Simulation summary

We ran HSE on InGa2BP4 (R3m) (-0.5% biaxial strain in the (0001) plane) and found that its calculated E_g is 0.88 eV.
We ran HISS on Zn2STe (P3m1) (+2.4% biaxial strain in the (11-20) plane, other dimensions held) and found that its calculated E_g is 1.32 eV. Experimentally, unstrained ZnS0.5Te0.5 (alloy) has a band gap of 2.36 eV.
When InO (I4/mmm) (+2% biaxial strain in the (001) plane) is calculated with r2SCANh, the calculated E_g is 1.32 eV.
When Ta3Mn3Ir3Al2Tl (Imm2) is calculated with r²SCAN, the calculated E_g is 0.41 eV.
We ran GGA-PBEsol on IrPdMg2 (Fm-3m) and found that its calculated E_g is 0.00 eV.
When Pb5S2Se3 (I4/mmm) is calculated with HSE, the calculated E_g is 0.78 eV.
When Cu2O (cuprous oxide) (Pn-3m) (-1.5% biaxial strain in the (111) plane) is calculated with HSE, the calculated E_g is 1.99 eV. Measurements on unstrained Cu2O (Pn-3m) find a band gap of 2.0 eV (bulk).
When Rb2BaThSe4 (P2/m) is calculated with r2SCAN+D3(BJ)+SOC, the calculated E_g is 2.26 eV.
We ran r2SCAN+SOC on Fe2Co2PtNi (P4/mmm) and found that its calculated E_g is 0.00 eV.
When SnSi3 (Cmcm) (-2.25% biaxial strain in the (100) plane) is calculated with WC, the calculated E_g is 0.00 eV.
When MgCo2B2 (I4/mmm) is calculated with GGA-PBEsol, the calculated E_g is 0.00 eV.
When In2Al4P3As3 (P3m1) (+2% biaxial strain in the (0001) plane, other dimensions held) is calculated with PBE0, the calculated E_g is 2.27 eV.
We ran HSE on Si2CGe (R3m) and found that its calculated E_g is 0.00 eV.
When Al4P3N (Pm-3m) is calculated with r²SCAN, the calculated E_g is 0.00 eV.
We ran HSE on rock-salt niobium carbide (+3.6% shear strain between [110] and [001]) and found that its calculated E_g is 0.00 eV. When unstrained NbC (NaCl type, Fm-3m) is measured, the band gap is 0 eV (a metal, no gap).
When Os (osmium) (P63/mmc) is calculated with WC, the calculated E_g is 0.00 eV. Experiment gives it a band gap of 0 eV (a metal, no gap).